DFT results

monoclinic Ga2S3 in Cc, monoclinic | PET-OMat-S+D3(BJ) (machine-learned potential) | volume 21.3 Å³ per atom [observed: volume = 21.34 Å³/atom (294 K, diffraction)]
Sc4CoZnGa2 in R-3m, neutral Ga-on-Sc antisite (14-fold site), 32-atom cell | HSE06 | density of states within about 0.4 eV of the Fermi level 0.361 states/eV per atom | spin polarisation near the Fermi level -1.92 % | net spin moment of the cell 2.822 μB | largest spin moment on one atom 1.903 μB
tetragonal Sc2RuNi in P4/mmm, tetragonal, (110) facet, 9.0-Å-thick slab | r²SCAN | computed band gap 0.00 eV
tetragonal MnCo4Al5 in P4/mmm, tetragonal, (110) facet, 4.0-Å-thick slab | PBEsol+SOC | net magnetic moment 0.40 μB per atom
tetragonal SrAg2Te2 in I4/mmm, tetragonal, (100) facet, 4.2-Å-thick slab | PBEsol | surface energy 0.43 J/m²
orthorhombic SnGe7 in Imm2, orthorhombic, Si_Ge defect (site 7 of 7), sublattice concentration 1/28 | HSE06 | density of states within about 0.4 eV of the Fermi level 0.031 states/eV per atom
monoclinic In3Ga2P3Sb2 in Cm, monoclinic, (010) facet, 4.2-Å-thick slab | HSE06 | computed smallest direct gap 2.341 eV
tetragonal Hf6Ga2N in P4/mmm, tetragonal | PBEsol | density of states within about 0.4 eV of the Fermi level 0.789 states/eV per atom
monoclinic TaNb6Mo2 in C2/m, monoclinic, (100) facet, 14.6-Å-thick slab | PBEsol | work function 3.91 eV
trigonal Mn2NiO8 in P-3, trigonal | r2SCAN+rVV10 | net magnetic moment 0.18 μB per atom
monoclinic Sc4FeGa in C2/c, monoclinic, (010) facet, 11.5-Å-thick slab | r²SCAN | mean distance to the nearest neighbour 2.625 Å | distance between the film's outermost nuclei 9.573 Å | shortest distance between two atoms 2.468 Å
Mn2InTaO6 in R3, S substituting for O (site 1 of 2), 1 in 24 | r²SCAN | net spin moment of the cell 0.000 μB | largest spin moment on one atom 4.314 μB
cubic RaTe in Fm-3m, cubic, (110) facet, 12.6-Å-thick slab | PBEsol | electron affinity 2.52 eV
trigonal K2SiH6, (11-20) facet, 5.3-Å-thick slab | HISS | ionization potential 4.40 eV
tetragonal Y3Pd2Al in P4/mmm, tetragonal, (110) facet, 7.3-Å-thick slab | AM05 (remark: doubtful: it includes the strain energy of another functional's geometry) | surface energy 1.25 J/m²
fluorite-type PtAl2 in Fm-3m, (311) surface, 7.1 Å film | r2SCAN+SOC | density of states within about 0.2 eV of the Fermi level 0.504 states/eV per atom
cubic Mn2CoAl in F-43m, cubic | BEEF-vdW (remark: doubtful: the moment doesn't fit the electron count, so bands are partly filled on this k-mesh) | largest spin moment on one atom 3.219 μB
monoclinic Mn2Fe2Co in Cm, monoclinic | HSE06 | computed band gap 0.00 eV
orthorhombic HgGeSe in Pmn21, orthorhombic, (110) facet, 6.6-Å-thick slab | PET-MAD-S 1.6+D3(BJ) (machine-learned potential) | surface energy 0.36 J/m²
trigonal CsGeBiBr6 in P312, trigonal, (11-20) facet, 3.6-Å-thick slab | HSE06 | electron affinity 3.34 eV
In8Te2Se3S3 in Pm, neutral S vacancy (site 2 of 3), 32-atom cell, from the pure elements | r2SCAN+D3(BJ) | formation energy 2.97 eV
Sn2S3Te, neutral V_Te defect in a sheet, simulation box of 36 atoms | TM (remark: doubtful) | work function 4.90 eV
hexagonal Mg6ZnIn2 in P-62m, hexagonal | PET-OMat-S (machine-learned potential) | elastic constant C44 16.51 GPa | Poisson's ratio (Hill average) 0.291 | longitudinal speed of sound in a polycrystal 4.385 km/s | transverse speed of sound in a polycrystal 2.382 km/s | elastic Debye temperature 282.9 K
orthorhombic Cs2GeF2Br2Cl2 in Fmmm, orthorhombic | PET-MAD-S 1.6 (machine-learned potential) | formation energy -2.00 eV per atom
CdHgZn2S4 in I-4, neutral Hg vacancy, 32-atom cell | r²SCAN | mean outward shift of the defect site's first shell of neighbours -0.020 Å | largest shift of a host atom 0.090 Å
Nb2MoCu in P4/mmm | HSE12s | density of states within about 0.4 eV of the Fermi level 0.628 states/eV per atom
tetragonal Ba2AuAg3Sn4 in P-4m2, tetragonal, In_Au defect, sublattice concentration 1/4 | HSEsol | density of states within about 0.4 eV of the Fermi level 0.377 states/eV per atom
rhombohedral ScPt4Al3 in R-3m, rhombohedral, neutral Pt_Sc defect, 32-atom supercell, referenced to the pure elements | PBEsol | formation energy 1.98 eV
orthorhombic BaYNO in Pca21, orthorhombic, (100) facet, 7.1-Å-thick slab | SevenNet-0+D3(BJ) (machine-learned potential) | surface energy 0.89 J/m²
cubic RuPtP in F-43m, cubic, (110) facet, 11.8-Å-thick slab | rMGGAC | work function 4.75 eV
Co2PtNi2 in R-3m, (10-11) surface, 6.7 Å film | r2SCAN+rVV10 | net magnetic moment 1.18 μB per atom
FeZrF6 in Fm-3m, neutral Fe vacancy, 32-atom cell, from the pure elements | r2SCAN+rVV10 (remark: doubtful: the run may have ended in a false, metastable or unconverged electronic or spin state) | formation energy 1.81 eV